Simulation summary

Task: estimate the vdW-DF3-opt1 result for the (10$\bar{1}$1) surface of Bi$_{6}$Ca$_{8}$Sr (R$\bar{3}$, rhombohedral) (14.8 Å slab).
Answer: EA 3.1 eV

Task: estimate the r²SCAN result for $\mathrm{Ag_{Pd}}$ in CaMg$_{8}$Pd$_{4}$ (C2/m, monoclinic) (1 out of 8).
Answer: unit-cell parameter a 10.95 Å, b lattice parameter 9.444 Å, lattice constant c 5.656 Å, average bond length at the dopant site (10 nearest neighbors) 2.861 Å and relative change in mean atomic volume 1.155 %

Q: What does r²SCAN give for a (100) film of W2RuNi (about 8 Å thick ({110} on the underlying tetragonal axes), with Co for the outermost Ni)?
A: The near-Fermi-level density of states (DOS, window half-width ≈ 0.2 eV) is 1.076 states/eV per atom.

Q: What does GAM give for the (11$\bar{2}$0) surface of cadmium carbodiimide (R$\bar{3}$m, rhombohedral) (15.9 Å slab)?
A: The ionization potential (IP) is 4.9 eV.

Task: estimate the r²SCAN+D3(BJ) result for a sheet of ReMo$_{4}$S$_{9}$Te (Cm) (1-layer slab).
Answer: net magnetic moment μ 0.0 μ_B/atom

Q: What does DD-r²SCANH give for $\mathrm{La_{Y}}$ in MnS$_{4}$Y$_{2}$ (I4$_{1}$/amd, tetragonal) (1 out of 8)?
A: The calculated largest spacing between adjacent energy levels near the Fermi level is 2.438 eV, the calculated HOMO-LUMO energy gap ΔE$_{HL}$ is 2.438 eV, the total spin magnetic moment of the cell is 20 μ_B and the maximum atom-resolved spin moment is 4.530 μ_B.

Task: estimate the r²SCAN result for $\mathrm{Cd_{Zn}}$ in rock-salt zinc monoxide (1 out of 16).
Answer: unit-cell parameter a 4.300 Å, average bond length at the dopant site (6 nearest neighbors) 2.255 Å and relative change in mean atomic volume 2.271 %

Q: What does r²SCAN+SOC give for $\mathrm{Cu_{Ag}}$ in AgInY$_{4}$ (P4/mmm, tetragonal) (1 out of 4)?
A: The near-Fermi-level density of states (DOS, window half-width ≈ 0.4 eV) is 1.126 states/eV per atom.

When AlGa2N3 (alloy, P63mc) is measured, the band gap is 4.09 eV (film, photoluminescence peak).
Q: What does LDA give for AlGa$_{2}$N$_{3}$ (Cc, monoclinic)?
A: The calculated largest spacing between adjacent energy levels near the Fermi level is 2.667 eV and the calculated HOMO-LUMO energy gap ΔE$_{HL}$ is 2.667 eV.

Task: estimate the r²SCAN result for the (110) surface of Mn$_{5}$MoV$_{4}$ (P4/mmm, tetragonal) (6.0 Å slab) (remark: doubtful: the cells may be in different spin or electronic states, so their differences needn't come from the stated change).
Answer: average nearest-neighbour interatomic distance 2.488 Å, film thickness (nucleus to nucleus) 4.526 Å and separation of the closest pair of atoms 2.461 Å

Task: estimate the PBEsol result for Pb substituting for Tl (site 2 of 2) in AuTlSb (Pna21) (1 in 8).
Answer: near-Fermi-level density of states (DOS, window half-width ≈ 0.4 eV) 0.338 states/eV per atom

Task: estimate the HSE06 result for the (100) surface of GeY (Pnma, orthorhombic) (7.9 Å slab).
Answer: work function 2.4 eV

Task: estimate the HSE06 result for the (001) surface of Ta3Au2 (I4/mmm) (22.8 Å film) (remark: doubtful: it includes the strain energy of another functional's geometry).
Answer: surface energy 1.9 J/m^2

Task: estimate the r²SCAN result for the (010) surface of Nb8Fe (Fmmm) (19.4 Å film).
Answer: surface energy 2.4 J/m^2

Task: estimate the HISS result for Ca$_{2}$MnO$_{6}$Sb (C2/m, monoclinic) (remark: not the ground state).
Answer: calculated largest spacing between adjacent energy levels near the Fermi level 3.487 eV, calculated HOMO-LUMO energy gap ΔE$_{HL}$ 3.487 eV and maximum atom-resolved spin moment 3.499 μ_B

Task: estimate the LDA result for neutral $\mathrm{Sb_{i}}$ in ordered InP$_{0.25}$Sb$_{0.75}$ (R3m, rhombohedral) (32-atom supercell) (remark: doubtful: a label or description may not fit the structure that was computed).
Answer: near-Fermi-level density of states (DOS, window half-width ≈ 0.4 eV) 0.123 states/eV per atom

Task: estimate the PBEsol result for $\mathrm{Na_{Sr}}$ in Al$_{3}$Ge$_{2}$O$_{14}$SbSr$_{3}$ (P321, trigonal) (1 out of 6).
Answer: calculated largest spacing between adjacent energy levels near the Fermi level 3.563 eV and calculated HOMO-LUMO energy gap ΔE$_{HL}$ 0.000 eV

Task: estimate the HSE06+D3(BJ) result for scandium oxide bromide (Pmmn, orthorhombic).
Answer: calculated VBM–CBM gap 4.8 eV

Task: estimate the PBEsol result for the (10$\bar{1}$0) surface of PPd$_{6}$Sb$_{2}$ (P$\bar{6}$2m, hexagonal) (12.0 Å slab).
Answer: near-Fermi-level density of states (DOS, window half-width ≈ 0.2 eV) 0.462 states/eV per atom

Task: estimate the PBEsol result for Ag substituting for Au (site 1 of 2) in AuIn2 (P31m) (1 in 9).
Answer: substitutional energy 0.6 eV

Q: What does r²SCAN+D3(BJ) give for the (001) surface of CaP$_{2}$Pd$_{4}$ (P4$_{2}$/mnm, tetragonal) (3.7 Å slab)?
A: The calculated VBM–CBM gap is 0.0 eV.

Task: estimate the LDA result for $\mathrm{Fe_{Co}}$ in Al$_{5}$CoY (P4/mmm, tetragonal) (25% Fe doping).
Answer: near-Fermi-level density of states (DOS, window half-width ≈ 0.4 eV) 0.329 states/eV per atom

Q: What does PBEsol give for the (010) surface of In3Ga2PAs4 (Cm) (8.3 Å film)?
A: The surface energy is 0.6 J/m^2.

Task: estimate the PBEsol result for the (11-20) surface of LiBaBi (P63/mmc) (7.5 Å film).
Answer: surface energy 0.7 J/m^2

Q: What does BEEF-vdW give for the (001) surface of Co$_{4}$Ge$_{4}$Sn$_{2}$Y (I$\bar{4}$2m, tetragonal) (12.5 Å slab) (remark: doubtful: it includes the strain energy of another functional's geometry)?
A: The surface energy is 1.2 J/m^2.

Q: What does HSE06 give for $\mathrm{Fe_{Ru}}$ in GePRu$_{2}$Sr (I4mm, tetragonal) (1 out of 10)?
A: The substitutional energy is 2.2 eV.

Task: estimate the HSE12s result for neutral $\mathrm{V_{Zn}}$ (site 4 of 6) in ordered Cd$_{0.25}$Zn$_{0.75}$S$_{0.75}$Te$_{0.25}$ (P3m1, trigonal) (48-atom supercell) (remark: doubtful: the moment doesn't fit the electron count, so bands are partly filled on this k-mesh).
Answer: calculated largest spacing between adjacent energy levels near the Fermi level 0.931 eV, calculated HOMO-LUMO energy gap ΔE$_{HL}$ 0.000 eV, total spin magnetic moment of the cell 0.875 μ_B and maximum atom-resolved spin moment 0.219 μ_B

Q: What does MACE-MPA-0 (machine-learned potential) give for CaCo$_{2}$PSi (I4mm, tetragonal)?
A: The bulk modulus K is 88 GPa.

Task: estimate the revTPSS result for ordered CsPbI$_{1.5}$Br$_{1.5}$ (Pmc2$_{1}$, orthorhombic) (remark: doubtful: it includes the strain energy of another functional's geometry).
Answer: CsPbBr$_{3}$–CsPbI$_{3}$ mixing energy (Pnma endmembers as reference) 10.85 meV atom⁻¹

Q: What does HSE06 give for Pd$_{3}$Ta (Pmmn, orthorhombic)?
A: The near-Fermi-level density of states (DOS, window half-width ≈ 0.2 eV) is 0.374 states/eV per atom.

Q: What does HSE06 give for Zn4S3Se (Cm)?
A: The calculated largest spacing between adjacent energy levels near the Fermi level is 2.927 eV and the calculated HOMO-LUMO energy gap ΔE$_{HL}$ is 2.927 eV.

Task: estimate the r²SCAN result for neutral $\mathrm{V_{O}}$ (site 8 of 8) in AlNb$_{2}$O$_{8}$Sc (Cm, monoclinic) (36-atom supercell, referenced to the pure elements).
Answer: E$_{f}$ 6.2 eV